At the revTPSS level, zinc blende BP shows a calculated electronic band gap of 1.15 eV. As measured, BP (F-43m) has a band gap of 2.0 eV (300 K).